Computed values

Crystal  Symmetry  Theory  Remark  Result  experiment
Y<sub>3</sub>BPI  P3m1, no. 156  r2SCAN  the magnetic order is undecided  largest atomic moment 0.34 μB; magnetisation 0.00 T; size of the spin polarisation at Fermi level 0.0 %; lead of parallel spins over the best other order -1 meV per magnetic atom  -
NpOS  P4/nmm, no. 129  r2SCAN  -  largest atomic moment 2.70 μB; magnetisation 0.71 T; size of the spin polarisation at Fermi level 100 %; lead of parallel spins over the best other order 4 meV per magnetic atom  -
CeIr<sub>2</sub>B<sub>2</sub> (cerium iridium boride)  I4/mmm, no. 139  LDA  -  largest atomic moment 0.28 μB; magnetisation 0.05 T; size of the spin polarisation at Fermi level 50 %  -
Mg<sub>2</sub>CoNi<sub>2</sub>Si (magnesium cobalt nickel silicide)  C2/m, no. 12  r2SCAN  -  largest atomic moment 1.31 μB; magnetisation 0.21 T; size of the spin polarisation at Fermi level 11 %; lead of parallel spins over the best other order 26.4 meV per magnetic atom  -
Rb5GdO4  I-4m2  r2SCAN  the magnetic order is undecided  largest atomic moment 6.81 μB; magnetisation 0.30 T; lead of parallel spins over the best other order 0.0 meV per magnetic atom  -
orthorhombic NiCo2DyB2  Cmmm, No. 65  r2SCAN  4f moments left out  largest atomic moment 0.69 μB; magnetisation 0.00 T; size of the spin polarisation at Fermi level 0.0 %; lead of parallel spins over the best other order -16 meV per magnetic atom  -
Sr<sub>2</sub>CoMnO<sub>6</sub> (strontium cobalt manganese oxide)  Fm-3m, no. 225  r²SCAN+U  -  largest atomic moment 2.77 μB; magnetisation 0.73 T; size of the spin polarisation at Fermi level 34 %; lead of parallel spins over the best other order 24 meV per magnetic atom  -
YFeCoGe<sub>2</sub> (yttrium iron cobalt germanide)  I-4m2, no. 119  r2SCAN  -  largest atomic moment 2.58 μB; magnetisation 0.00 T; size of the spin polarisation at Fermi level 0.0 %; lead of parallel spins over the best other order -5 meV per magnetic atom  -
LaZrGe  I4/mmm  r²SCAN+rVV10  -  largest atomic moment 0.53 μB; magnetisation 0.24 T; size of the spin polarisation at Fermi level 16 %; lead of parallel spins over the best other order 15 meV per magnetic atom  -
K<sub>5</sub>GdO<sub>4</sub> (potassium gadolinium oxide)  Pmmn, no. 59  r2SCAN  the magnetic order is undecided  largest atomic moment 6.81 μB; magnetisation 0.37 T; lead of parallel spins over the best other order 0.0 meV per magnetic atom  -
La<sub>3</sub>Fe<sub>4</sub>Si<sub>4</sub> (lanthanum iron silicide)  I4/mmm, no. 139  r2SCAN  -  largest atomic moment 2.41 μB; magnetisation 0.00 T; size of the spin polarisation at Fermi level 0.0 %; lead of parallel spins over the best other order -75 meV per magnetic atom  -
intermetallic ScMg<sub>2</sub>  P4/nmm, no. 129  r2SCAN  the magnetic order is undecided  largest atomic moment 0.30 μB; magnetisation 0.07 T; size of the spin polarisation at Fermi level 24 %; lead of parallel spins over the best other order 1 meV per magnetic atom  -
C15 ZrCo<sub>2</sub>  -  r2SCAN  -  largest atomic moment 1.39 μB; magnetisation 0.56 T; size of the spin polarisation at Fermi level 33 %; lead of parallel spins over the best other order 47 meV per magnetic atom  -
B2 ScMg  -  r2SCAN  the magnetic order is undecided  largest atomic moment 0.19 μB; magnetisation 0.00 T; size of the spin polarisation at Fermi level 0.0 %; lead of parallel spins over the best other order -1.4 meV per magnetic atom  -
BiCoO<sub>3</sub> (bismuth cobalt oxide)  Pnma, no. 62  r²SCAN+U  -  largest atomic moment 2.90 μB; magnetisation 0.00 T; lead of parallel spins over the best other order -40 meV per magnetic atom  BiCoO3 (tetragonal perovskite, P4mm): ordered moment = 3.24 μB (for Co, 5 K, neutron powder diffraction)
Co<sub>2</sub>TiGe (cobalt titanium germanide)  Fm-3m, no. 225  r2SCAN  -  largest atomic moment 1.20 μB; magnetisation 0.48 T; size of the spin polarisation at Fermi level 100 %; lead of parallel spins over the best other order 141 meV per magnetic atom  saturation moment per atom = 0.4975 μB (polycrystal, 2 K, SQUID-VSM saturation magnetization)